Relaxed structures from a DFT study of Pd on As's site in As2Te3 (C2/m)

They can include metastable forms and reference structures, such as a clean host or a free molecule. Learned potentials proposed many of the starting structures, and made any amorphous part.

A periodic cell (As19PdTe30, charge -1), relaxed in r2SCAN+rVV10:
50
Lattice="-0.8559 0 9.9521 7.3066 -10.0542 0.0239 7.3066 10.0542 0.0239" pbc="T T T"
Te 5.373 -6.007 0.314
Te 5.281 -2.002 0.281
Te 12.712 0.003 0.297
Te 5.282 2.005 0.281
Te 5.373 6.015 0.314
As 10.053 -3.988 1.368
As 10.145 0.002 1.446
As 10.052 3.994 1.368
As 2.793 -1.921 1.578
As 2.797 1.925 1.58
Te 7.654 0.004 2.819
Te 7.601 -4.018 2.858
Te 7.597 4.025 2.856
Te 4.078 0.001 3.063
Te 7.714 -8.234 3.236
Te 7.711 8.24 3.237
Te 3.786 -4.032 3.299
Te 11.113 -1.996 3.263
Te 11.11 2.004 3.265
Te 3.788 4.033 3.302
As 8.714 -2.025 4.3
As 8.71 2.031 4.298
As 8.701 -6.007 4.406
As 8.698 6.01 4.404
Pd 1.676 0.002 4.744
As 5.059 -1.987 5.603
As 5.048 1.995 5.599
As 5.2 -6.022 5.699
As 5.198 6.029 5.697
As 12.666 0.003 5.8
Te 2.494 -1.928 6.408
Te 2.486 1.93 6.411
Te 10.021 -3.964 6.503
Te 10.023 3.972 6.508
Te 10.168 0.004 6.558
Te 6.171 -3.918 7.08
Te 6.12 0.005 7.061
Te 6.166 3.922 7.075
Te 6.263 -7.984 7.267
Te 6.263 7.99 7.265
As 10.86 -1.974 8.56
As 3.414 0 8.631
As 10.858 1.982 8.56
As 3.491 -4.04 8.66
As 3.491 4.044 8.665
Te 8.28 -5.984 9.634
Te 8.311 -1.979 9.582
Te 8.311 1.983 9.578
Te 8.278 5.99 9.631
Te 0.93 0.002 9.69

A periodic cell (As19PdTe30, charge +1), relaxed in r2SCAN+rVV10:
50
Lattice="-0.8559 0 9.9521 7.3066 -10.0542 0.0239 7.3066 10.0542 0.0239" pbc="T T T"
Te 5.435 -2.049 0.245
Te 5.437 2.055 0.241
Te 5.356 -6.094 0.37
Te 12.488 0.002 0.399
Te 5.36 6.108 0.366
As 10.001 0 1.298
As 10.093 -4.006 1.505
As 2.916 -2.041 1.454
As 2.92 2.041 1.456
As 10.087 4.009 1.501
Te 7.521 -4.182 2.837
Te 7.283 -0.004 2.762
Te 7.508 4.187 2.817
Te 7.817 -8.279 3.195
Te 7.806 8.278 3.194
Te 3.817 -4.097 3.343
Te 3.828 4.102 3.341
Te 10.764 -1.937 3.362
Te 4.506 0.005 3.405
Te 10.742 1.947 3.366
As 8.353 -2.121 4.317
As 8.32 2.109 4.294
As 8.719 -6.058 4.412
As 8.702 6.051 4.401
Pd 1.754 -0.004 4.74
As 5.214 -1.936 5.619
As 5.207 1.941 5.616
As 5.146 -6.054 5.693
As 12.52 0.005 5.742
As 5.13 6.059 5.687
Te 2.655 -1.909 6.382
Te 2.651 1.907 6.381
Te 9.943 -3.982 6.586
Te 10.025 0.006 6.579
Te 9.96 3.988 6.589
Te 6.178 -4.071 7.145
Te 6.268 0.002 7.137
Te 6.172 4.081 7.137
Te 6.184 -8.053 7.219
Te 6.176 8.062 7.213
As 10.725 -1.994 8.518
As 10.728 2.005 8.523
As 3.607 -0.003 8.598
As 3.606 -4.113 8.665
As 3.611 4.111 8.672
Te 8.21 2.096 9.549
Te 8.209 -2.09 9.553
Te 1.126 0.001 9.716
Te 8.359 -6.128 9.77
Te 8.356 6.131 9.762

A periodic cell (As19PdTe30, charge -3), relaxed in r2SCAN+rVV10 with forces of up to 0.13 eV/Å left:
50
Lattice="-0.8559 0 9.9521 7.3066 -10.0542 0.0239 7.3066 10.0542 0.0239" pbc="T T T"
Te 5.401 -5.945 0.352
Te 5.328 -1.977 0.381
Te 12.813 -0.028 0.357
Te 5.276 1.969 0.416
Te 5.413 5.973 0.37
As 10.107 4.046 1.327
As 10.144 -4.02 1.364
As 10.285 0.004 1.452
As 2.719 2.002 1.495
As 2.773 -1.899 1.641
Te 7.462 3.879 2.704
Te 7.489 -3.868 2.753
Te 7.638 -0.05 2.792
Te 7.374 -8.03 2.85
Te 3.791 0.024 3.239
Te 7.636 8.342 3.169
Te 11.161 -2.047 3.306
Te 11.082 2.003 3.347
Te 3.572 -4.021 3.419
Te 3.535 4.024 3.379
As 8.316 -5.98 4.181
As 8.602 1.998 4.214
As 8.36 6.003 4.193
As 8.728 -2.013 4.282
Pd 1.433 0.448 4.487
As 5.168 -1.984 5.713
As 5.18 1.993 5.691
As 5.303 -6.025 5.77
As 12.714 -0.004 5.821
As 5.383 5.996 5.826
Te 2.623 1.95 6.435
Te 10.186 -4.023 6.552
Te 2.676 -1.985 6.561
Te 10.213 -0.007 6.598
Te 10.127 3.981 6.573
Te 6.258 -3.961 7.199
Te 6.248 0.031 7.15
Te 6.282 3.866 7.234
Te 6.357 -8.025 7.274
Te 6.369 8.008 7.319
As 10.912 -1.991 8.536
As 3.494 -3.916 8.585
As 3.44 -0.025 8.605
As 10.976 2.057 8.619
As 3.552 3.982 8.644
Te 8.333 -6.023 9.598
Te 8.387 -1.976 9.579
Te 0.952 -0.006 9.649
Te 8.415 1.964 9.62
Te 8.293 6.005 9.592

A periodic cell (As19PdTe30, charge -3, atomic moments summing to 1.3 μB), relaxed in r2SCAN+rVV10:
50
Lattice="-0.8559 0 9.9521 7.3066 -10.0542 0.0239 7.3066 10.0542 0.0239" pbc="T T T"
Te 5.379 -5.979 0.338
Te 5.373 5.982 0.337
Te 5.251 -2.005 0.36
Te 12.749 0.001 0.352
Te 5.244 2.016 0.361
As 10.089 -4.001 1.323
As 10.095 4.007 1.324
As 10.211 0.003 1.429
As 2.743 -1.943 1.56
As 2.736 1.947 1.559
Te 7.46 -3.941 2.738
Te 7.464 3.945 2.735
Te 7.574 0.004 2.77
Te 7.547 -8.221 3.13
Te 3.849 0.009 3.127
Te 7.551 8.221 3.128
Te 11.039 -2.008 3.296
Te 11.038 2.013 3.299
Te 3.594 -4.02 3.36
Te 3.589 4.023 3.357
As 8.603 -2.018 4.229
As 8.602 2.026 4.229
As 8.417 -5.972 4.253
As 8.42 5.977 4.253
Pd 1.579 0.001 4.726
As 5.192 -1.974 5.698
As 5.183 1.981 5.693
As 5.39 -5.992 5.817
As 5.385 5.996 5.815
As 12.911 0.002 5.865
Te 2.618 -1.919 6.443
Te 2.612 1.924 6.442
Te 10.173 -3.975 6.491
Te 10.336 0.002 6.526
Te 10.177 3.982 6.496
Te 6.208 0.008 7.148
Te 6.259 -3.872 7.197
Te 6.256 3.877 7.194
Te 6.381 -7.99 7.34
Te 6.375 7.992 7.339
As 10.921 -1.986 8.529
As 10.927 1.992 8.526
As 3.492 -3.974 8.617
As 3.4 0.002 8.601
As 3.485 3.978 8.615
Te 8.275 -5.983 9.588
Te 8.365 -1.957 9.559
Te 0.915 -0.002 9.645
Te 8.37 1.965 9.555
Te 8.281 5.989 9.588

A periodic cell (As19PdTe30, charge -2, atomic moments summing to 0.7 μB), relaxed in r2SCAN+rVV10:
50
Lattice="-0.8559 0 9.9521 7.3066 -10.0542 0.0239 7.3066 10.0542 0.0239" pbc="T T T"
Te 5.385 -5.96 0.321
Te 12.768 0.008 0.34
Te 5.383 5.989 0.33
Te 5.28 -1.973 0.351
Te 5.265 2.011 0.356
As 10.103 -4.003 1.346
As 10.105 4.031 1.34
As 10.229 0.012 1.454
As 2.781 -1.925 1.571
As 2.759 1.96 1.563
Te 7.506 -3.934 2.765
Te 7.632 0.013 2.8
Te 7.52 3.957 2.778
Te 7.599 -8.18 3.147
Te 3.912 0.02 3.133
Te 7.62 8.207 3.143
Te 3.678 -4.002 3.348
Te 11.115 -2.004 3.296
Te 11.123 2.024 3.3
Te 3.657 4.029 3.347
As 8.492 -5.959 4.286
As 8.68 -2.005 4.254
As 8.689 2.028 4.259
As 8.515 5.988 4.292
Pd 1.638 0.021 4.714
As 5.119 -1.979 5.662
As 5.128 2.018 5.673
As 5.283 -6.002 5.751
As 12.716 0.008 5.833
As 5.302 6.028 5.766
Te 2.573 1.936 6.447
Te 10.125 -3.969 6.528
Te 2.572 -1.9 6.455
Te 10.11 3.992 6.542
Te 10.199 0.011 6.574
Te 6.174 0.017 7.117
Te 6.218 -3.902 7.168
Te 6.226 3.93 7.185
Te 6.324 -7.986 7.308
Te 6.33 8.014 7.325
As 3.484 -3.954 8.607
As 10.908 -1.985 8.562
As 3.416 0.018 8.614
As 10.914 2.013 8.565
As 3.482 3.994 8.614
Te 8.282 -5.984 9.602
Te 8.37 -1.962 9.598
Te 8.37 1.986 9.605
Te 8.287 6.018 9.607
Te 0.937 0.009 9.673

A periodic cell (As19PdTe30, atomic moments summing to 0.6 μB), relaxed in r2SCAN+rVV10:
50
Lattice="-0.8559 0 9.9521 7.3066 -10.0542 0.0239 7.3066 10.0542 0.0239" pbc="T T T"
Te 5.372 -6.036 0.346
Te 5.361 -2.016 0.292
Te 12.655 0.001 0.339
Te 5.363 2.019 0.289
Te 5.372 6.043 0.343
As 10.072 -4.002 1.427
As 10.102 0.002 1.403
As 10.072 4.005 1.427
As 2.874 -1.958 1.555
As 2.878 1.958 1.556
Te 7.525 -0.001 2.724
Te 7.57 -4.086 2.839
Te 7.564 4.087 2.83
Te 7.734 -8.231 3.217
Te 7.726 8.236 3.215
Te 3.788 -4.065 3.335
Te 10.974 -1.972 3.325
Te 3.989 0 3.268
Te 10.968 1.979 3.326
Te 3.798 4.063 3.334
As 8.532 2.014 4.245
As 8.54 -2.016 4.25
As 8.704 -6.015 4.421
As 8.692 6.014 4.415
Pd 1.649 -0.001 4.765
As 5.121 -1.983 5.62
As 5.107 1.992 5.618
As 5.158 -6.026 5.711
As 5.145 6.029 5.706
As 12.568 0.004 5.769
Te 2.554 -1.93 6.424
Te 2.542 1.932 6.427
Te 9.978 -3.965 6.569
Te 10.088 0.005 6.604
Te 9.989 3.97 6.57
Te 6.171 -3.956 7.108
Te 6.188 0.006 7.08
Te 6.165 3.961 7.102
Te 6.237 -8.018 7.229
Te 6.232 8.022 7.223
As 10.823 -1.97 8.564
As 3.511 0 8.649
As 10.824 1.977 8.564
As 3.504 -4.074 8.674
As 3.506 4.073 8.676
Te 8.285 -2.015 9.588
Te 8.285 2.022 9.582
Te 8.311 -6.044 9.708
Te 1.025 0.001 9.715
Te 8.308 6.046 9.704

A periodic cell (As19PdTe30, charge -1), relaxed in r2SCAN+rVV10:
50
Lattice="-0.8559 0 9.9521 7.3066 -10.0542 0.0239 7.3066 10.0542 0.0239" pbc="T T T"
Te 5.303 1.904 0.173
Te 5.42 -6.082 0.423
Te 5.311 6.013 0.353
Te 5.537 -2.074 0.454
Te 12.657 0.005 0.486
As 10.113 0 1.431
As 2.838 1.922 1.384
As 10.15 3.956 1.355
As 10.01 -4.018 1.49
As 3.017 -2.101 1.467
Te 7.335 -0.014 2.598
Te 7.392 4.042 2.612
Te 7.539 8.025 2.734
Te 7.461 -4.056 2.789
Te 7.555 -8.056 2.984
Te 3.671 -4.075 3.407
Te 10.844 -1.942 3.365
Te 3.758 -0.023 3.363
Te 3.816 4.096 3.362
Te 10.78 2.034 3.48
As 8.262 1.999 4.121
As 8.338 -2.01 4.175
As 8.485 6.034 4.235
As 1.283 -0.078 4.269
As 8.777 -6.226 4.543
As 5.012 2.214 5.418
As 5.246 -2.081 5.664
As 5.231 6.147 5.755
As 5.535 -6.035 5.874
As 12.771 0.012 5.897
Te 2.6 2.059 6.43
Te 10.043 -3.894 6.613
Te 10.265 0.044 6.591
Te 10.341 4.051 6.591
Te 2.819 -1.945 6.739
Te 6.17 4.024 7.049
Te 5.856 0.016 7.145
Te 6.395 -3.945 7.289
Te 6.438 -8.081 7.441
Te 6.314 8.015 7.368
Pd 3.656 -0.12 8.537
As 3.716 -4.093 8.633
As 10.845 -1.966 8.635
As 10.945 1.996 8.597
As 3.512 4.131 8.584
Te 8.397 2.074 9.499
Te 8.314 -1.919 9.597
Te 1.223 -0.031 9.63
Te 8.459 6.037 9.594
Te 8.301 -6.023 9.674

A periodic cell (As19PdTe30, charge -1, atomic moments summing to 1.3 μB), relaxed in r2SCAN+rVV10 with forces of up to 0.11 eV/Å left:
50
Lattice="-0.8559 0 9.9521 7.3066 -10.0542 0.0239 7.3066 10.0542 0.0239" pbc="T T T"
Te 5.423 -1.955 0.308
Te 5.407 1.975 0.303
Te 5.392 -6.065 0.381
Te 5.36 6.057 0.382
Te 12.659 -0.009 0.469
As 10.119 -4.021 1.419
As 2.926 -2.004 1.429
As 10.129 0.01 1.438
As 2.913 1.982 1.432
As 10.164 4.025 1.419
Te 7.347 0.018 2.643
Te 7.416 -4.088 2.722
Te 7.443 4.097 2.73
Te 7.515 -8.035 2.833
Te 7.525 8.007 2.832
Te 3.761 -4.065 3.39
Te 10.813 -1.996 3.433
Te 3.707 -0.005 3.41
Te 10.841 1.997 3.434
Te 3.73 4.065 3.381
As 8.311 -2.018 4.146
As 8.341 2.028 4.155
As 8.599 -6.104 4.342
As 1.233 -0.011 4.254
As 8.624 6.089 4.344
As 5.243 -2.142 5.604
As 5.193 2.154 5.574
As 5.374 -6.082 5.838
As 12.638 -0.011 5.839
As 5.316 6.076 5.81
Te 10.137 -3.984 6.619
Te 2.821 -1.99 6.607
Te 10.147 0.001 6.619
Te 2.776 1.993 6.599
Te 10.19 3.987 6.618
Te 5.935 0.021 7.14
Te 6.335 -3.989 7.225
Te 6.289 3.992 7.193
Te 6.329 -8.101 7.341
Te 6.308 8.063 7.328
Pd 3.647 0.007 8.482
As 3.644 -4.07 8.582
As 10.858 -1.992 8.606
As 10.878 1.979 8.6
As 3.602 4.077 8.587
Te 8.375 -6.053 9.622
Te 8.333 -1.992 9.594
Te 1.228 -0.013 9.639
Te 8.351 2.011 9.592
Te 8.41 6.046 9.611

A periodic cell (As19PdTe30, charge -3), relaxed in r2SCAN+rVV10 with forces of up to 0.12 eV/Å left:
50
Lattice="-0.8559 0 9.9521 7.3066 -10.0542 0.0239 7.3066 10.0542 0.0239" pbc="T T T"
Te 5.42 -6.18 0.422
Te 5.582 -2.114 0.419
Te 5.569 2.122 0.361
Te 5.329 6.164 0.378
Te 12.625 -0.016 0.475
As 3.086 1.877 1.326
As 3.03 -2.002 1.355
As 10.063 -0.015 1.394
As 10.056 -4.054 1.505
As 10.127 4.037 1.482
Te 7.325 0.007 2.614
Te 7.43 4.107 2.6
Te 7.448 -4.108 2.786
Te 7.613 -8.076 2.915
Te 7.611 8.09 2.899
Te 3.797 -4.079 3.35
Te 10.781 -1.935 3.398
Te 3.919 -0.032 3.431
Te 10.786 1.996 3.444
Te 3.809 4.123 3.376
As 8.265 2.049 4.109
As 8.288 -2.022 4.175
As 8.651 6.071 4.286
As 1.48 -0.086 4.435
As 8.711 -6.252 4.459
As 5.126 2.183 5.603
As 5.08 6.101 5.673
As 5.29 -6.064 5.781
As 12.591 0.009 5.827
As 4.945 -1.878 5.956
Te 2.225 -2.165 6.474
Te 2.625 2.108 6.513
Te 10.067 0.043 6.558
Te 9.968 -3.949 6.666
Te 10.142 4.007 6.682
Te 6.21 0.291 7.133
Te 6.227 4.152 7.075
Te 6.273 -4.049 7.18
Te 6.326 -8.105 7.312
Te 6.175 8.058 7.294
Pd 3.987 -0.968 8.001
As 10.768 -1.988 8.558
As 10.823 1.956 8.59
As 3.678 4.103 8.715
As 3.811 -4.177 8.756
Te 1.721 -0.038 9.378
Te 8.25 -1.975 9.591
Te 8.311 2.051 9.552
Te 8.434 -6.084 9.69
Te 8.476 6.052 9.658

A periodic cell (As19PdTe30, charge -2, atomic moments summing to 0.6 μB), relaxed in r2SCAN+rVV10 with forces of up to 0.11 eV/Å left:
50
Lattice="-0.8559 0 9.9521 7.3066 -10.0542 0.0239 7.3066 10.0542 0.0239" pbc="T T T"
Te 5.34 -1.961 0.167
Te 5.466 2.033 0.318
Te 5.338 -6.062 0.367
Te 5.382 6.084 0.411
Te 12.616 -0.003 0.501
As 10.065 -4.006 1.435
As 2.873 -1.97 1.358
As 10.042 0.004 1.412
As 2.969 2.021 1.422
As 9.998 4.027 1.498
Te 7.307 -0.008 2.527
Te 7.45 -4.104 2.703
Te 7.469 4.093 2.762
Te 7.6 -8.034 2.899
Te 7.607 8.017 2.978
Te 3.838 -4.094 3.318
Te 3.826 -0.015 3.307
Te 10.753 -2.006 3.429
Te 10.767 1.936 3.371
Te 3.78 4.065 3.352
As 8.232 -2.007 4.101
As 8.253 2.006 4.12
As 1.378 0.01 4.305
As 8.736 -6.2 4.469
As 8.856 6.253 4.586
As 5.134 -2.218 5.498
As 5.172 2.141 5.559
As 5.291 -6.162 5.791
As 5.417 6.081 5.833
As 12.739 -0.033 5.888
Te 2.672 -2.057 6.446
Te 10.227 -3.984 6.576
Te 10.23 -0.032 6.563
Te 2.723 2.001 6.573
Te 10.095 3.883 6.56
Te 6.236 -4.04 7.091
Te 5.809 0.003 7.092
Te 6.32 3.956 7.167
Te 6.342 -8.077 7.372
Te 6.391 8.053 7.404
Pd 3.629 0.088 8.488
As 3.569 -4.164 8.612
As 10.863 -1.985 8.624
As 10.83 1.949 8.631
As 3.658 4.141 8.646
Te 8.315 -2.061 9.518
Te 8.28 1.943 9.543
Te 8.4 -6.047 9.608
Te 1.204 0.017 9.623
Te 8.325 6.006 9.62

A periodic cell (As19PdTe30, atomic moments summing to 0.7 μB), relaxed in r2SCAN+rVV10:
50
Lattice="-0.8559 0 9.9521 7.3066 -10.0542 0.0239 7.3066 10.0542 0.0239" pbc="T T T"
Te 5.32 1.903 0.212
Te 5.378 6.005 0.348
Te 5.428 -6.066 0.411
Te 5.459 -2.011 0.378
Te 12.716 -0.002 0.479
As 10.112 -3.959 1.415
As 10.181 0.01 1.44
As 2.871 1.968 1.429
As 10.169 3.944 1.386
As 2.945 -2.079 1.458
Te 7.359 -0.007 2.596
Te 7.406 4.041 2.655
Te 7.463 -4.049 2.762
Te 7.536 8.026 2.801
Te 7.561 -8.037 2.952
Te 3.711 -4.081 3.416
Te 10.873 -1.974 3.422
Te 3.739 -0.027 3.396
Te 3.839 4.075 3.412
Te 10.824 2.017 3.482
As 8.299 1.987 4.139
As 8.347 -1.991 4.157
As 1.26 -0.039 4.298
As 8.532 6.034 4.284
As 8.726 -6.158 4.477
As 4.962 2.165 5.401
As 5.149 -2.092 5.615
As 5.425 -6.047 5.836
As 5.263 6.093 5.751
As 12.733 -0.003 5.873
Te 2.55 2.059 6.499
Te 10.246 0.018 6.623
Te 10.234 4.013 6.63
Te 10.084 -3.931 6.652
Te 2.731 -1.955 6.713
Te 5.806 0.024 7.096
Te 6.184 3.975 7.052
Te 6.327 -3.963 7.236
Te 6.327 8.017 7.344
Te 6.387 -8.058 7.39
Pd 3.561 -0.034 8.465
As 3.668 -4.096 8.619
As 10.928 -1.98 8.619
As 10.96 1.988 8.602
As 3.541 4.105 8.555
Te 8.389 -1.966 9.618
Te 8.407 2.01 9.562
Te 8.424 6.015 9.623
Te 8.346 -6.024 9.675
Te 1.201 -0.011 9.684

A periodic cell (As19PdTe30, charge +1), relaxed in r2SCAN+rVV10 with forces of up to 0.12 eV/Å left:
50
Lattice="-0.8559 0 9.9521 7.3066 -10.0542 0.0239 7.3066 10.0542 0.0239" pbc="T T T"
Te 5.264 1.912 0.198
Te 5.428 -6.097 0.411
Te 5.486 -1.958 0.396
Te 5.268 6.029 0.395
Te 12.709 0.011 0.492
As 9.976 -3.871 1.356
As 10.176 0.037 1.449
As 10.196 3.942 1.415
As 2.89 -2.099 1.455
As 2.841 1.96 1.455
Te 7.11 -3.74 2.405
Te 7.287 0.181 2.537
Te 7.387 4.061 2.641
Te 7.483 7.991 2.713
Te 7.511 -8.067 2.982
Te 3.68 -0.022 3.394
Te 3.787 4.042 3.409
Te 3.642 -4.063 3.453
Te 10.647 -1.977 3.484
Te 10.821 2.027 3.513
As 8.079 -1.879 4.034
As 8.276 2.052 4.157
As 1.19 -0.116 4.259
As 8.442 6.036 4.265
As 8.732 -6.289 4.555
As 4.959 2.195 5.373
As 5.128 -2.096 5.6
As 5.41 -6.051 5.802
As 5.272 6.109 5.778
As 12.776 -0.012 5.876
Te 2.493 2.064 6.459
Te 10.073 -3.915 6.64
Te 10.267 0.011 6.601
Te 2.73 -1.95 6.739
Te 10.222 4.021 6.663
Te 5.772 0.058 7.074
Te 6.153 3.981 7.07
Te 6.318 -3.974 7.197
Te 6.383 -8.038 7.376
Te 6.348 8.017 7.38
Pd 3.537 -0.014 8.452
As 3.656 -4.156 8.604
As 10.957 -1.96 8.613
As 10.935 1.957 8.572
As 3.457 4.175 8.555
Te 8.398 -1.901 9.57
Te 8.41 2.007 9.573
Te 8.426 5.986 9.635
Te 8.273 -6.009 9.658
Te 1.195 -0.029 9.689

A periodic cell (As19PdTe30, charge -1), relaxed in r2SCAN+rVV10 with forces of up to 0.11 eV/Å left:
50
Lattice="-0.8559 0 9.9521 7.3066 -10.0542 0.0239 7.3066 10.0542 0.0239" pbc="T T T"
Te 5.432 -2.029 0.147
Te 5.291 -6.065 0.361
Te 12.608 0.006 0.408
Te 5.453 6.157 0.382
Te 5.649 2.124 0.542
As 2.998 -1.956 1.349
As 10.253 -4.054 1.437
As 10.07 -0.026 1.368
As 3.156 1.961 1.404
As 10.082 4.04 1.532
Te 7.575 -8.064 2.736
Te 7.47 -4.088 2.696
Te 7.375 -0.068 2.709
Te 7.422 4.096 2.742
Te 7.566 8.12 2.869
Te 3.797 -4.055 3.367
Te 10.874 -2.012 3.431
Te 3.82 -0.016 3.439
Te 10.871 1.976 3.401
Te 3.724 4.036 3.465
As 8.526 -6.095 4.25
As 8.403 -2.059 4.227
As 8.349 2.017 4.158
As 1.319 0.033 4.279
As 8.661 6.139 4.333
As 5.098 6.03 5.65
As 5.097 -6.018 5.675
As 12.509 0.046 5.737
As 5.57 2.103 5.76
As 4.844 -1.875 5.97
Te 2.251 -2.203 6.561
Te 10.031 -0.014 6.593
Te 9.955 3.962 6.631
Te 10.031 -4.098 6.716
Te 3.124 1.801 6.726
Te 6.18 -8.012 7.212
Te 6.081 -3.982 7.15
Te 6.386 4.197 7.191
Te 6.151 8.073 7.171
Te 6.413 0.139 7.339
Pd 3.838 -0.47 7.994
As 10.823 -2.017 8.515
As 3.468 -4.212 8.587
As 10.803 1.972 8.612
As 3.824 3.971 8.724
Te 1.651 -0.01 9.437
Te 8.554 -6.122 9.647
Te 8.324 -2.081 9.621
Te 8.28 2.001 9.629
Te 8.304 6.049 9.73

A periodic cell (As19PdTe30, charge -2, atomic moments summing to 0.7 μB), relaxed in r2SCAN+rVV10 with forces of up to 0.11 eV/Å left:
50
Lattice="-0.8559 0 9.9521 7.3066 -10.0542 0.0239 7.3066 10.0542 0.0239" pbc="T T T"
Te 5.421 -1.975 0.091
Te 5.501 1.982 0.24
Te 5.361 -6.078 0.333
Te 12.732 -0.029 0.338
Te 5.474 6.052 0.3
As 3 1.958 1.31
As 3.007 -1.996 1.411
As 10.119 4.055 1.413
As 10.311 -3.822 1.505
As 10.24 -0.074 1.582
Te 7.522 -0.103 2.79
Te 7.49 3.996 2.808
Te 7.686 -8.052 2.889
Te 7.581 -4.155 2.859
Te 7.734 8.03 2.97
Te 3.978 -4.041 3.345
Te 11.107 -2.032 3.345
Te 3.962 -0.077 3.314
Te 10.984 1.957 3.423
Te 3.975 3.974 3.453
As 8.47 2.041 4.221
As 1.502 0.014 4.285
As 8.777 -6.115 4.417
As 8.126 -2.057 4.476
As 8.977 6.255 4.594
As 5.199 2.205 5.403
As 5.653 -2.092 5.463
As 5.145 -6.08 5.646
As 5.046 6.034 5.616
As 12.231 0.008 5.682
Te 2.516 -2.057 6.64
Te 2.863 1.872 6.569
Te 9.975 3.953 6.576
Te 9.926 -4.065 6.661
Te 9.795 -0.053 6.725
Te 6.247 4.071 7.019
Te 6.148 -8.129 7.097
Te 6.268 -4.124 7.119
Te 6.101 -0.048 7.075
Te 6.079 8.1 7.094
Pd 3.722 -0.028 8.334
As 3.478 -4.015 8.394
As 10.864 -1.955 8.534
As 3.634 4.074 8.608
As 10.871 1.999 8.698
Te 8.431 -6.154 9.621
Te 1.347 -0.048 9.568
Te 8.353 6.007 9.644
Te 8.363 -2.072 9.727
Te 8.362 1.994 9.704

A periodic cell (As19PdTe30, charge -2, atomic moments summing to 0.6 μB), relaxed in r2SCAN+rVV10 with forces of up to 0.14 eV/Å left:
50
Lattice="-0.8559 0 9.9521 7.3066 -10.0542 0.0239 7.3066 10.0542 0.0239" pbc="T T T"
Te 5.335 1.928 0.172
Te 5.37 -6.101 0.414
Te 5.503 -2.062 0.383
Te 5.271 6.037 0.367
Te 12.573 -0.007 0.525
As 3.003 -2.051 1.432
As 10.01 -0.007 1.425
As 2.889 1.949 1.399
As 10.109 4.009 1.406
As 9.987 -4.058 1.493
Te 7.24 0.007 2.566
Te 7.396 4.114 2.668
Te 7.423 -4.133 2.783
Te 7.532 8.006 2.804
Te 7.57 -8.059 2.96
Te 3.797 4.115 3.337
Te 3.726 -4.087 3.367
Te 10.741 -1.96 3.382
Te 3.74 -0.027 3.368
Te 10.733 2.014 3.451
As 8.23 -2.045 4.136
As 8.214 2.009 4.099
As 1.277 -0.074 4.272
As 8.587 6.079 4.314
As 8.793 -6.264 4.554
As 5.147 2.266 5.508
As 5.308 -2.169 5.67
As 5.3 6.164 5.815
As 5.503 -6.103 5.894
As 12.711 0.011 5.878
Te 2.692 2.069 6.419
Te 10.091 -3.899 6.584
Te 2.865 -1.989 6.643
Te 10.203 0.022 6.58
Te 10.301 4.001 6.58
Te 5.895 0.053 7.109
Te 6.233 4.043 7.147
Te 6.391 -4.008 7.298
Te 6.388 -8.126 7.433
Te 6.296 8.074 7.384
Pd 3.677 -0.089 8.496
As 3.683 -4.116 8.604
As 10.777 -1.964 8.643
As 10.849 1.976 8.628
As 3.524 4.13 8.573
Te 8.311 2.061 9.526
Te 8.302 -6.05 9.635
Te 8.244 -1.94 9.569
Te 1.267 -0.021 9.612
Te 8.431 6.047 9.584

A periodic cell (As19PdTe30, charge -3), relaxed in r2SCAN+rVV10:
50
Lattice="-0.8559 0 9.9521 7.3066 -10.0542 0.0239 7.3066 10.0542 0.0239" pbc="T T T"
Te 5.321 -6.206 0.382
Te 5.574 -2.171 0.369
Te 5.42 6.137 0.417
Te 12.634 -0.025 0.461
Te 5.61 2.052 0.454
As 3.087 -1.945 1.324
As 10.063 -0.054 1.389
As 3.021 1.97 1.362
As 10.149 -4.081 1.47
As 10 3.983 1.511
Te 7.424 -4.146 2.576
Te 7.341 -0.078 2.618
Te 7.459 4.055 2.799
Te 7.632 -8.118 2.863
Te 7.624 8.053 2.896
Te 3.799 -4.146 3.393
Te 10.789 -2.038 3.445
Te 10.773 1.899 3.388
Te 3.813 4.04 3.365
Te 3.929 0.004 3.45
As 8.273 -2.11 4.106
As 8.289 1.96 4.183
As 8.639 -6.079 4.257
As 1.477 0.046 4.44
As 8.726 6.265 4.493
As 5.037 -6.119 5.628
As 5.036 -2.172 5.587
As 12.566 -0.03 5.814
As 5.276 6.014 5.768
As 4.927 1.852 5.968
Te 2.542 -2.117 6.509
Te 2.188 2.139 6.453
Te 10.047 -0.068 6.564
Te 10.144 -4.069 6.695
Te 9.945 3.92 6.675
Te 6.184 -4.161 7.019
Te 6.139 -0.326 7.148
Te 6.296 4.028 7.173
Te 6.141 -8.075 7.288
Te 6.294 8.07 7.285
Pd 3.947 0.989 8.041
As 10.829 -2.016 8.569
As 10.774 1.93 8.555
As 3.686 -4.177 8.74
As 3.853 4.059 8.773
Te 1.709 0.004 9.404
Te 8.318 -2.112 9.548
Te 8.242 1.926 9.604
Te 8.501 -6.095 9.659
Te 8.428 6.046 9.697

A periodic cell (As19PdTe30, charge -3), relaxed in r2SCAN+rVV10 with forces of up to 0.15 eV/Å left:
50
Lattice="-0.8559 0 9.9521 7.3066 -10.0542 0.0239 7.3066 10.0542 0.0239" pbc="T T T"
Te 5.394 -2.03 0.202
Te 5.399 2.011 0.228
Te 5.339 -6.111 0.389
Te 5.341 6.094 0.41
Te 12.559 -0.008 0.525
As 2.918 -1.989 1.367
As 9.975 -0.012 1.422
As 2.921 1.98 1.383
As 9.95 -4.061 1.481
As 9.954 4.037 1.484
Te 7.261 -0.014 2.514
Te 7.433 -4.13 2.691
Te 7.446 4.106 2.714
Te 7.611 -8.019 2.98
Te 7.627 8.001 2.973
Te 3.814 -4.11 3.279
Te 3.826 -0.006 3.278
Te 3.797 4.094 3.28
Te 10.694 -1.984 3.388
Te 10.713 1.946 3.372
As 8.175 -2.039 4.082
As 8.197 2.015 4.085
As 1.38 -0.008 4.294
As 8.882 -6.297 4.622
As 8.901 6.281 4.624
As 5.257 -2.281 5.564
As 5.248 2.287 5.554
As 5.375 -6.186 5.841
As 12.745 -0.021 5.886
As 5.423 6.161 5.86
Te 10.212 -3.926 6.533
Te 2.771 -2.028 6.469
Te 10.232 -0.021 6.532
Te 2.772 2.017 6.485
Te 10.17 3.896 6.531
Te 5.825 -0.001 7.03
Te 6.302 -4.065 7.168
Te 6.317 4.02 7.19
Te 6.368 -8.114 7.405
Te 6.386 8.096 7.427
Pd 3.718 0.005 8.511
As 10.782 1.939 8.642
As 3.607 -4.191 8.652
As 10.791 -1.969 8.655
As 3.615 4.181 8.66
Te 8.24 -2.003 9.492
Te 8.234 1.969 9.511
Te 8.342 -6.041 9.59
Te 1.244 -0.004 9.585
Te 8.336 6.021 9.598
